{"formula": "AlGa₂NAs₂", "sg": "Imm2, #44", "case": "+0.75% uniaxial strain along [100]", "xc": "M08-SO", "calculated band-gap energy [eV]": 2.62}
{"formula": "La₂Cr₂O₃Se₂", "sg": "I4/mmm, #139", "xc": "LAK", "remark": "not the ground state", "calculated band-gap energy [eV]": 0.00}
{"formula": "Cs₂AuSb", "sg": "Cmcm, #63", "xc": "r2SCAN", "calculated band-gap energy [eV]": 1.33}
{"formula": "In₃AsSb₂", "sg": "I4̄m2, #119", "xc": "vdW-DF-cx", "calculated band-gap energy [eV]": 0.00}
{"formula": "chalcopyrite CuGaTe₂", "case": "-3% uniaxial strain along [110]", "xc": "r2SCAN", "calculated band-gap energy [eV]": 0.66, "lab value": "unstrained CuGaTe2 (chalcopyrite, I-42d): band gap 1.23 eV"}
{"formula": "In₅AlNP₅", "sg": "Cm, #8", "xc": "v2-sregTM", "calculated band-gap energy [eV]": 0.00}
{"formula": "CuGeP₂", "sg": "I4̄2d, #122", "xc": "r2SCAN", "calculated band-gap energy [eV]": 0.00}
{"formula": "Mg₃Zn₂O₅", "sg": "C2/m, #12", "xc": "LDA", "calculated band-gap energy [eV]": 2.57}
{"formula": "Al4PAsSb2", "sg": "Pmm2", "xc": "HSE06", "calculated band-gap energy [eV]": 1.59}
{"formula": "MgHg3ZnTe5", "sg": "R3m", "xc": "r²SCAN+D3(BJ)-ATM", "calculated band-gap energy [eV]": 0.23}
{"formula": "Zr₃SiO₈", "sg": "I4̄2m, #121", "xc": "r2SCAN", "calculated band-gap energy [eV]": 4.53}
{"formula": "NaLuS₂", "sg": "R3̄m, #166", "case": "-1.5% biaxial strain in the (0001) plane", "xc": "DD-RSH-CAM", "calculated band-gap energy [eV]": 3.86}
{"formula": "In₄Al₂AsBi₅", "sg": "P3m1, #156", "case": "on the lattice of In4Al2AsSb5", "xc": "WC", "calculated band-gap energy [eV]": 0.00}
{"formula": "Li₂SrGeSe₂S₂", "sg": "Fmm2, #42", "xc": "AM05", "calculated band-gap energy [eV]": 1.68}
{"formula": "Bi₂Se₂IBr", "sg": "Pm, #6", "case": "+1.6% uniaxial strain along [001]", "xc": "LDA", "calculated band-gap energy [eV]": 0.97}
{"formula": "Li₂Be₂PSb", "sg": "P4mm, #99", "case": "on the lattice of Li2Be2PAs", "xc": "HSE06", "calculated band-gap energy [eV]": 0.98}
{"formula": "Na₂Ag₂Br₃I", "sg": "P4/mmm, #123", "xc": "PBE0", "calculated band-gap energy [eV]": 2.59}
{"formula": "SrAl₄O₇", "sg": "C2/c, #15", "xc": "PBEsol+D3(BJ)", "calculated band-gap energy [eV]": 3.78, "lab value": "SrAl4O7 (C2/c): optical gap 5.11 eV (powder, doped with 15% Dy3+, combustion synthesis, UV absorption)"}
{"formula": "MgHgS₂", "sg": "R3m, #160", "case": "at 2 GPa", "xc": "HSE06", "calculated band-gap energy [eV]": 1.73}
{"formula": "zinc-blende CdTe", "sg": "F4̄3m, #216", "xc": "TASK", "calculated band-gap energy [eV]": 1.91, "lab value": "band gap 1.47 eV (300 K)"}
{"formula": "In2Al2P3Sb", "sg": "R3m", "case": "on the lattice of Ga2Al2P3Sb", "xc": "r2SCAN", "calculated band-gap energy [eV]": 0.79}
{"formula": "Ca2MgTe3", "sg": "P-3m1", "xc": "HSE06", "calculated band-gap energy [eV]": 2.44}
{"formula": "Cs2Li4Br5Cl", "sg": "I-42m", "case": "at 1 GPa", "xc": "HSE06", "calculated band-gap energy [eV]": 6.01}
{"formula": "CdFe₂SiP", "sg": "I4mm, #107", "xc": "HSE06", "calculated band-gap energy [eV]": 0.00}
{"formula": "In₄PSb₃", "sg": "Amm2, #38", "case": "on the lattice of Ga4PSb3", "xc": "TPSS", "remark": "doubtful: the gap is so narrow that the bands may be crossed or inverted", "calculated band-gap energy [eV]": 0.14}
{"formula": "Fe2Co3Ge", "sg": "P-3m1", "case": "-2% uniaxial strain along [0001]", "xc": "r²SCAN+rVV10", "calculated band-gap energy [eV]": 0.00}
{"formula": "A15 Fe", "xc": "HSE12", "calculated band-gap energy [eV]": 0.00, "lab value": "Fe (Im-3m): band gap 0 eV (a metal, no gap)"}
{"formula": "CeCoSi2", "sg": "Cmcm", "xc": "rVV10", "calculated band-gap energy [eV]": 0.00}
{"formula": "MgPt₂Si₂", "sg": "C2/m, #12", "xc": "HSE12", "calculated band-gap energy [eV]": 0.00}
{"formula": "ZrNi₂P₂", "sg": "I4/mmm, #139", "case": "+0.5% biaxial strain in the (100) plane", "xc": "PBEsol+DMFT", "calculated band-gap energy [eV]": 0.00}
{"formula": "BaCa₂PAs", "sg": "P4mm, #99", "case": "on the lattice of BaCa2PSb", "xc": "PBEsol", "calculated band-gap energy [eV]": 1.36}
{"formula": "KAuTe₂", "sg": "P4/mbm, #127", "case": "on the lattice of KAuSe2", "xc": "PBEsol", "remark": "doubtful: the gap is so narrow that the bands may be crossed or inverted", "calculated band-gap energy [eV]": 0.02}